Calculated properties

compound  space group  system  functional  remark  result  measured
cubic LiZnP  F-43m, #216  -  GGA-PBEsol  without LO-TO splitting  highest optical phonon frequency at Γ 379 cm⁻¹  highest zone-centre phonon = 363 cm⁻¹ (Raman scattering)
PtAg  P4/mmm  on the lattice of PtZn  r²SCAN  -  electronic DOS in a window of about ±0.2 eV centered on the Fermi energy 0.675 states/eV per atom; avg. Fermi velocity vF 5.225 10⁵ m/s; stiffness matrix element C11 340.7 GPa; stiffness matrix element C12 315.6 GPa; stiffness matrix element C13 350.9 GPa; stiffness matrix element C33 345.6 GPa  -